{"compound": "kappa-AlCo3C", "space_group": "Pm-3m, cubic", "method": "rev-vdW-DF2", "remark": "without LO-TO splitting", "highest phonon wavenumber at q = 0 (without LO–TO splitting) [1/cm]": 665}
{"compound": "beta-SrSi2", "space_group": "I41/amd", "system": "+0.75% biaxial strain in the (001) plane", "measured": "unstrained SrSi2 (I41/amd): volume = 22.63 Å³/atom (diffraction)", "method": "PET-OMAD-S (machine-learned potential)", "average volume per atom [Å^3/atom]": 22.3}
{"compound": "AlGaAs2", "space_group": "P3m1, trigonal", "method": "r2SCAN", "heat of formation [eV/atom]": -0.54}
{"compound": "MoWO6", "system": "two-dimensional structure, +2.4% uniaxial strain along the shortest lattice vector, other dimensions fixed", "method": "PBE", "remark": "doubtful", "E_vac − E_CBM [eV]": 6.95}
{"compound": "zinc-blende SiGe", "space_group": "F-43m", "method": "PW91", "calculated lowest direct bandgap [eV]": 1.223}
{"compound": "BaSnO3", "space_group": "I4/m", "measured": "BaSnO3 (Pm-3m): volume = 13.87 Å³/atom (diffraction)", "method": "r2SCAN", "average volume per atom [Å^3/atom]": 16.9}
{"compound": "strontium titanate", "space_group": "P6_3/mmc, hexagonal", "system": "-1% uniaxial strain parallel to [1-100]", "measured": "unstrained SrTiO3 (Pm-3m): volume = 11.85 Å³/atom (diffraction)", "method": "PBEsol", "average volume per atom [Å^3/atom]": 12.1}
{"compound": "BiSb3Se3Te3", "system": "sheet, +2% uniaxial strain in its plane, at right angles to a shortest lattice vector", "method": "PBEsol", "remark": "doubtful", "valence band maximum below the vacuum level [eV]": 5.52}
{"compound": "Al3InSb4", "space_group": "Pmm2, orthorhombic", "system": "biaxial ε∥ = -1.5%, (100) plane", "method": "PW91", "calculated Eg [eV]": 0.73}
{"compound": "Si5C4Ge", "space_group": "I-4m2, tetragonal", "system": "+1% uniaxial strain parallel to [001]", "method": "PBEsol", "calculated Eg [eV]": 0.00}
{"compound": "Zn4S3Te", "space_group": "Cm, monoclinic", "system": "2 GPa", "method": "GLLB-SC", "conduction-band effective mass [m_e]": 0.19}
{"compound": "In2ScLaO6", "space_group": "P-3m1, trigonal", "method": "MACE-MPA-0+D3(BJ) (machine-learned potential)", "lowest zone-center optical phonon frequency (negative if imaginary) [1/cm]": -105.1}
{"compound": "SnTiCa2O6", "space_group": "I4/m, tetragonal", "method": "PBEsol", "average volume per atom [Å^3/atom]": 11.8}
{"compound": "gamma'-molybdenum monocarbide", "space_group": "P6_3/mmc, hexagonal", "measured": "MoC (phase not stated): formation enthalpy = -28.5 kJ/mol (298.15 K)", "method": "PBE", "remark": "doubtful: it includes the strain energy of another functional's geometry", "heat of formation [eV/atom]": -0.09}
{"compound": "nickel germanide", "space_group": "Pm-3m, cubic", "method": "PBE", "crystal density [g cm⁻³]": 8.291, "average distance from each atom to its closest neighbor [angstrom]": 2.575, "lattice parameter along the a axis [angstrom]": 2.974, "⟨d⟩ from the Ge site to its 8 NNs [angstrom]": 2.575}
{"compound": "InBiSe2Te", "system": "two-dimensional structure", "method": "SCAN", "remark": "doubtful", "E_vac − E_CBM [eV]": 5.08}
{"compound": "BiInAu4", "space_group": "R3, rhombohedral", "system": "-3% uniaxial strain parallel to [0001]", "method": "LDA", "remark": "without LO-TO splitting", "highest phonon wavenumber at q = 0 (without LO–TO splitting) [1/cm]": 225}
{"compound": "WSeTe", "space_group": "Pnnm, orthorhombic", "method": "r2SCAN+rVV10", "remark": "doubtful: it includes the strain energy of another functional's geometry", "heat of formation [eV/atom]": -0.32}
{"compound": "AgInCl2", "space_group": "R-3m", "method": "PET-MAD-S 1.6 (machine-learned potential)", "bulk elastic modulus [GPa]": 33}
{"compound": "PbHfMoO6", "space_group": "F-43m", "system": "on the lattice of BaHfMoO6", "method": "r2SCAN", "calculated Eg [eV]": 1.58}
{"compound": "Mn3Ba2As2O2", "space_group": "I-4m2, tetragonal", "system": "-3% uniaxial strain parallel to [110]", "method": "PBE", "remark": "doubtful", "spin polarization ratio near the Fermi energy [%]": -43.69}
{"compound": "KLaTi2O6", "space_group": "Pmm2", "method": "PBEsol", "average volume per atom [Å^3/atom]": 11.8}
{"compound": "SnInAg9Au", "space_group": "P4mm, tetragonal", "method": "PET-OMAD-S (machine-learned potential)", "lowest zone-center optical phonon frequency (negative if imaginary) [1/cm]": 45.71}
{"compound": "SnMgBr6", "system": "two-dimensional structure", "method": "HSE06", "valence band maximum below the vacuum level [eV]": 8.21}
{"compound": "Ge3C", "space_group": "P-4m2, tetragonal", "method": "revPBE", "heat of formation [eV/atom]": 0.54}
{"compound": "Sn3Si2GeSe12", "space_group": "P1", "method": "SevenNet-0 (machine-learned potential)", "average volume per atom [Å^3/atom]": 30.1}
{"compound": "L11 NiCu", "space_group": "R-3m, rhombohedral", "method": "PBEsol", "net magnetic moment μ [μB per atom]": 0.04}
{"compound": "Ge2N2O", "space_group": "Cmc2_1, orthorhombic", "system": "+2.4% uniaxial strain parallel to [001]", "method": "PBE", "distance from Ge to its farthest first-shell neighbor [angstrom]": 1.857, "mean transverse strain ε_trans [%]": -0.272}
{"compound": "hexagonal zinc telluride", "space_group": "P6_3mc, hexagonal", "measured": "ZnTe (F-43m): Poisson's ratio = 0.31, longitudinal speed of sound = 3.8 km/s (298 K), Debye temperature = 223 K", "method": "PET-OMAD-S (machine-learned potential)", "second-order elastic constant C44 [GPa]": 19.92, "Hill-averaged Poisson ratio": 0.292, "polycrystalline longitudinal elastic wave velocity vl [km/s]": 3.723, "shear sound speed (polycrystalline) [km/s]": 2.016, "Debye temperature from elastic constants [K]": 220.5}
{"compound": "Cs2SnI6", "space_group": "Fm-3m", "method": "r2SCAN+SOC", "remark": "without LO-TO splitting", "highest phonon wavenumber at q = 0 (without LO–TO splitting) [1/cm]": 155}
{"compound": "nickel(II) telluride", "space_group": "P6_3/mmc, hexagonal", "system": "in the CrTe lattice", "method": "PW91", "density of states N(E) averaged over approximately EF ± 0.2 eV [states/eV per atom]": 0.713, "maximum site-projected spin moment [Bohr magnetons]": 0.000}
{"compound": "W3VS6Se2", "space_group": "P3m1", "method": "PBE+D3(BJ)", "net magnetic moment μ [μB per atom]": 0.06}